Task: estimate the r2SCAN result for AlSiY in Cmcm, #63.
Answer: K_0 94 GPa

Task: estimate the r2SCAN result for Cu8Sn(301) surface in I4/mmm, #139.
Answer: surface energy per unit area 1.22 J m⁻²

Q: What does the study of a defect (r²SCAN, against HSE06's band edges) give for the Co_i defect in CuO8TbW2 in P-1, #2?
A: The defect formation energy (DFE) with E_F at the center of the band gap, under defect-favoring growth conditions is 2.46 eV and the ΔE_f of the interstitial (E_F at mid-gap, μ of the pure element) is 1.10 eV.

Q: What does r²SCAN, against HSE06's band edges give for interstitial Mg in PbS2 in I4/mcm?
A: The donor level below the CBM is 0.48 eV and the deepest defect energy level (above the VBM or below the CBM, whichever is closer) is 0.05 eV.

Task: estimate the r2SCAN result for C2NbU in R-3m, #166.
Answer: cell volume per atom 13.0 Å^3/atom

Q: What does HSE06, as a correction to r²SCAN+rVV10 give for BK3P2(11-1) surface in C2/c, #15 (remark: about 0.9 eV less on a face of like energy)?
A: The E_vac − E_VBM (HSE06) is 3.42 eV and the electron affinity χ calculated with HSE06 is 0.97 eV.

Task: estimate the HSE06 result for Ag3BiS2Se2 in C2, #5.
Answer: calculated band gap 0.17 eV

Q: What does r2SCAN give for CaPdSb in Pnma?
A: The magnetization M is 0.00 Bohr magnetons per atom.

Q: What does G0W0 from r²SCAN, before the exciton give for Ag2Cs2Te4Zr in C222, #21?
A: The calculated QP gap E_g (G₀W₀, no e–h interaction) is 2.39 eV.

Q: What does r²SCAN+rVV10 give for the (10-10) surface of YbIn2 in P63/mmc?
A: The E_vac − E_F is 4.50 eV.

Task: estimate the r2SCAN result for Hg2InSb5 in Cm, #8.
Answer: magnetization M 0.00 Bohr magnetons per atom

Task: estimate the r²SCAN+U result for MgMn2O8P2 in P21/c, #14.
Answer: cell volume per atom 11.9 Å^3/atom

Task: estimate the G0W0 with the Wannier-Mott model (from r²SCAN) result for ZnTe in F-43m (remark: with the binding by the Wannier-Mott model).
Answer: calculated optical band gap (G0W0-BSE) 2.63 eV and G0W0-BSE energy of the first direct exciton 2.63 eV
In experiments on it, the band gap is 2.26 eV (cubic, 300 K).

Q: What does RPBE give for InSbSn in P3m1, #156 (remark: on (01−11))?
A: The C_dl (RPBE) is 16.0 μF/cm² and the PZC (RPBE) is -0.87 V.

Task: estimate the r2SCAN result for the (301) surface of Nb5Ni4P4 in I4/m (no spin).
Answer: surface energy per unit area 2.17 J m⁻²

Task: estimate the r²SCANh result for Ca7In16O32Sr in P-43m, #215.
Answer: calculated band-gap energy (incl. SOC) 3.41 eV, mass per unit volume 5.65 g/cm3 and energy relative to the most stable decomposition products 22 meV atom⁻¹

Task: estimate the r2SCAN result for GaIr2O6(21-30) surface in P321, #150.
Answer: surface energy per unit area 1.97 J m⁻²

Q: What does r²SCANh give for Lu8Bi7SiO32 in C2?
A: The mass per unit volume is 9.56 g/cm3 and the energy relative to the most stable decomposition products is 55 meV atom⁻¹.

Task: estimate the r2SCAN result for Ca3Ga3O14SbSi2 in P321, #150.
Answer: calculated minimum direct energy gap 4.54 eV

Task: estimate the r2SCAN result for SeTi in P-6m2, #187.
Answer: cell volume per atom 17.1 Å^3/atom
Experimentally, SeTi (P63/mmc) has a volume of 17.06 Å³/atom (diffraction).

Task: estimate the r2SCAN result for C27GaN27Ti53 in P1, #1.
Answer: cell volume per atom 9.8 Å^3/atom

Task: estimate the r²SCAN+rVV10 result for AlCuGeSe4 in I-4, #82.
Answer: cell volume per atom 22.9 Å^3/atom

Q: What does r²SCAN+U give for Ba8Ca7F56Mo8Sr(01-1) surface in P1, #1?
A: The surface energy per unit area is 0.53 J m⁻².

Task: estimate the HSEsol result for Sc7TaW12O48 in P1.
Answer: cell volume per atom 18.2 Å^3/atom

Task: estimate the r2SCAN result for Au6Ga3Sr2 in R-3c, #167.
Answer: shear modulus μ 27 GPa and modulus of elasticity 75 GPa

Task: estimate the r2SCAN result for Eu3O7Ti2 in I4/mmm, #139.
Answer: elongation of the equilibrium crystal habit 1, flatness of the equilibrium crystal shape 1.13, Wulff area fraction of the main facet family 36 %, weighted surface energy of the Wulff shape 1.103 J m⁻² and formation energy ΔE_f for a 5 nm crystallite -3.285 eV/atom

Task: estimate the r²SCAN+rVV10 result for Cu3Se3Zr in P-1, #2.
Answer: shear modulus μ 32 GPa and modulus of elasticity 83 GPa

Task: estimate the r2SCAN result for CoNbRu in I4mm, #107.
Answer: ΔH_f -0.09 eV/atom

Task: estimate the r²SCAN+rVV10 result for AlCuSeTe in Cc, #9.
Answer: cell volume per atom 24.1 Å^3/atom

Task: estimate the r²SCAN+rVV10 result for AuY in Cmcm, #63 (face: (0 1 0), rich: Au).
Answer: γ_(010) (most stable termination, Au-rich limit) 1.23 J m⁻² and work function Φ of the lowest-energy (010) surface termination at the Au-rich limit 3.46 eV

Task: estimate the r2SCAN result for dilute-limit Cr incorporation in CCo3 in Pnma, #62.
Answer: solution enthalpy ΔH_sol of chromium -0.29 eV, Cr solution enthalpy at saturation -0.28 eV and Cr-induced volume change per dopant atom 2.2 Å^3

Q: What does r2SCAN give for Nb3NiS6 in P6322, #182?
A: The maximum on-site magnetic moment is 1.22 μB, the net magnetization is 0.00 T, the abs((N_↑ − N_↓)/(N_↑ + N_↓)) at E_F is 0.00 % and the E(lowest non-FM order) − E(FM) is -14 meV per magnetic atom.